Simulation summary

Task: estimate the r2SCAN meta-GGA result for Nb2V5Cu3 (P-3m1).
Answer: calculated band gap 0.00 eV

Task: estimate the HSE06 hybrid DFT result for Lu2BeO4 (I4/mmm).
Answer: calculated band gap 3.96 eV

Q: What does r2SCAN meta-GGA give for CuZn9O10 (P1)?
A: The calculated band gap is 0.59 eV.

Q: What does r2SCAN+rVV10 give for tetragonal AgO (silver oxide) (P4_2/mmc)?
A: The calculated band gap is 0.00 eV.
Measurements on AgO (P21/c) find a band gap of 1.0 eV (lower end of a quoted experimental range).

Task: estimate the r2SCAN+rVV10 result for monoclinic Ni2MoS5 (nickel molybdenum sulfide) (C2/m).
Answer: calculated band gap 0.00 eV

Task: estimate the HSE06 hybrid DFT result for monoclinic RbKAgO(NO3) (P2).
Answer: calculated band gap 2.27 eV

Q: What does r2SCAN meta-GGA give for monoclinic LuZrO3F (P2_1)?
A: The calculated band gap is 4.41 eV.

Q: What does HSE06 hybrid DFT give for rhombohedral Mg3SeO6 (R-3)?
A: The calculated band gap is 4.61 eV.

Task: estimate the HSE06 hybrid DFT result for Li15Mn4O(PO4)3P4 (P2).
Answer: calculated band gap 2.17 eV

Q: What does r2SCAN meta-GGA give for half-Heusler MgCuSb (F-43m)?
A: The calculated band gap is 0.00 eV.

Q: What does HSE06 hybrid DFT give for GdAlO3 perovskite?
A: The calculated band gap is 6.83 eV.
In the lab, it shows an optical gap of 7.08 eV (host exciton energy).

Q: What does r2SCAN+U give for hexagonal Fe11O16 (iron oxide) (P6_3mc)?
A: The calculated band gap is 0.64 eV.

Task: estimate the r2SCAN+rVV10 result for Cu2PSe4F (P-42m).
Answer: calculated band gap 0.00 eV

Q: What does HSE06 hybrid DFT give for monoclinic Sb2TeS2 (P2/c)?
A: The calculated band gap is 0.46 eV.

Q: What does HSE06 hybrid DFT give for perovskite TbCrO3 (remark: 4f levels left out)?
A: The calculated band gap is 4.42 eV.
Experimentally, it has an optical gap of 3.27 eV (from a Tauc plot for a direct gap, at an unstated temperature, by diffuse reflectance, on a powder).

Q: What does an optimally tuned hybrid with spin-orbit coupling give for trigonal RbK2Na6Sb3 (rubidium potassium sodium antimonide) (P-3m1)?
A: The calculated band gap is 1.81 eV.